DFT results

Formula & Space group & System & Functional & Remark & Result & expt. \\
\hline
monoclinic Al1 As3 In4 Sb2 & Cm & cell parameters taken from In4AlP3Sb2 & HSEsol & - & calculated minimum vertical band gap 0.604 eV & - \\
hexagonal Cu6ZnGe (copper zinc germanide) & P-6m2 & under uniaxial strain of +1% in the [0001] direction & DFT-PBEsol & - & DOS near EF (about ±0.2 eV) 0.301 states/eV per atom; energy difference ΔE with respect to the unstrained lattice 0.684 meV atom⁻¹; uniaxial stress (tension positive) 2.112 GPa & - \\
wurtzite GaN & P63mc & +0.8% biaxial strain in the (10-10) plane & Tersoff (force field) & - & energy difference ΔE with respect to the unstrained lattice 1.670 meV atom⁻¹; mean in-plane normal stress in the tension-positive convention 2.940 GPa & - \\
monoclinic Ta-Nb-W compound TaNbW2 & Pm & - & DFT-PBEsol & - & atomic volume 16.5 Å³/atom & - \\
trigonal S3 Se1 Zn4 & P3m1 & - & DFT-PBE & - & atomic volume 21.0 Å³/atom & - \\
tetragonal C1 N2 Nb2 Ta1 & I4mm & cell parameters taken from Nb2VCN2 & DFT-r2SCAN & - & average nearest-neighbor distance 2.124 Å; mean Ta-site bond distance (CN = 6) 2.175 Å & - \\
Nb2SnC MAX phase & P63/mmc & - & AM05 & - & DOS near EF (about ±0.2 eV) 0.428 states/eV per atom & - \\
trigonal O2 Se1 Sr3 & P-3m1 & cell parameters taken from Sr3O2S & DFT-PBEsol & - & average nearest-neighbor distance 2.658 Å; mean Se-site bond distance (CN = 6) 2.937 Å & - \\
Ta2W3CrC6 & Cm & - & PET-OMat-S (machine-learned potential) & without LO-TO splitting & maximum zone-center phonon frequency (no LO-TO splitting) 667 1/cm & - \\
CoNiIn2 & P4/mmm & - & DFT-PBE & - & DOS near EF (about ±0.2 eV) 0.535 states/eV per atom; Fermi velocity averaged over the Fermi surface 4.818 10⁵ m/s; near-EF spin polarization -5.37 %; maximum site-projected spin moment 0.599 μ_B & - \\
hexagonal BaTaTe3 (barium tantalum telluride) & P63/mmc & - & DFT-PBEsol & - & DOS near EF (about ±0.2 eV) 0.434 states/eV per atom & - \\
cubic Ba1 Mn1 O6 Sr1 W1 & F-43m & at 12 GPa & PBEsol+U & - & magnetization M 0.47 Bohr magnetons per atom & - \\
monoclinic Ag-Pd-Ni-Sn compound Ag4PdNiSn2 & Pm & +3% isotropic strain within the (001) plane & LAK & - & DOS near EF (about ±0.2 eV) 0.444 states/eV per atom; energy difference ΔE with respect to the unstrained lattice 5.758 meV atom⁻¹; mean in-plane normal stress in the tension-positive convention 1.961 GPa & - \\
tetragonal Ba2PbSn3O9 (barium lead tin oxide) & P4/mmm & - & SevenNet-0 (machine-learned potential) & - & lowest zone-center optical phonon frequency (negative if imaginary) -84.82 1/cm & - \\
GaAlPSb & P3m1 & - & PET-MAD-S 1.6 (machine-learned potential) & - & incompressibility 60 GPa & - \\
monoclinic Ti-Co-Al compound Ti3Co2Al2 & C2/m & +0.75% isotropic strain within the (001) plane & DFT-PBEsol & - & atomic volume 13.8 Å³/atom & - \\
c-ZrO2 & - & - & WC & - & electron effective mass m* 0.78 m0 & - \\
MgAu3 & Cmmm & - & LAK & doubtful & DOS near EF (about ±0.2 eV) 0.320 states/eV per atom; Fermi velocity averaged over the Fermi surface 10.38 10⁵ m/s & - \\
tetragonal Co3Pd3Sb2 (cobalt palladium antimonide) & P4mm & cell parameters taken from Co3Ni3Sb2 & DFT-PBEsol & - & DOS near EF (about ±0.2 eV) 0.568 states/eV per atom; near-EF spin polarization -18.13 %; maximum site-projected spin moment 0.730 μ_B & - \\
half-Heusler HfNiSn & F-43m & - & DFT-PBE & - & atomic volume 19.1 Å³/atom & volume 18.77 Å³/atom (diffraction) \\
monoclinic O6 Si2 Ti1 & C2 & +1.5% isotropic strain within the (001) plane & PET-MAD-S 1.6 (machine-learned potential) & - & energy difference ΔE with respect to the unstrained lattice 1.340 meV atom⁻¹; mean in-plane normal stress in the tension-positive convention 0.989 GPa & - \\
orthorhombic Ge1 Hf1 Si1 Ta1 & Pmn21 & - & DFT (LDA) & doubtful: it includes the strain energy of another functional's geometry & ΔEf -0.34 eV/atom & - \\
hexagonal Y3Co6NiC2 (yttrium cobalt nickel carbide) & P63/mmc & - & DFT-PBE & - & atomic volume 12.8 Å³/atom & - \\
hexagonal LuIn2GaO6 (lutetium indium gallium oxide) & P-6m2 & - & DFT-PBE & without LO-TO splitting & maximum zone-center phonon frequency (no LO-TO splitting) 651 1/cm & - \\